| formula | symmetry | case | experimental value | theory | remark | result |
|---|---|---|---|---|---|---|
| AgCoBiO$_{4}$ | R-3 | - | - | PBE+U | - | highest spin moment of any atom 2.640 μB |
| Fe$_{2}$GaO$_{4}$ | Imma | (100) biaxial strain, ε = +1% | - | WC | - | highest spin moment of any atom 3.646 μB |
| SrCaTiMnO$_{6}$ | Pmmm | (001) biaxial strain, ε = +1.5% | - | r2SCAN | - | highest spin moment of any atom 2.713 μB |
| MnTiCl$_{6}$ | - | two-dimensional crystal, biaxially strained in plane by +2.4% | - | r2SCAN | - | highest spin moment of any atom 4.465 μB |
| LiEuHfWO6 | F-43m | - | - | PBEsol | - | highest spin moment of any atom 6.721 μB |
| YCrO3 | Pnma | spins alternating (001) planes | YCrO3 (Pnma): ordered moment 2.45 μB (for Cr, at 12 K, by neutron diffraction, on a powder) | PBE | - | highest spin moment of any atom 2.302 μB; energy referenced to the state obtained from a ferromagnetic (FM) initial guess -28.50 meV per Cr atom |
| MgCr2O4 | Fd-3m | - | ordered moment 2.63 μB (for Cr, 4.2 K) | r2SCAN | not the ground state | highest spin moment of any atom 2.907 μB |
| CoCl2 | - | sheet | - | HSE03 | - | highest spin moment of any atom 2.648 μB |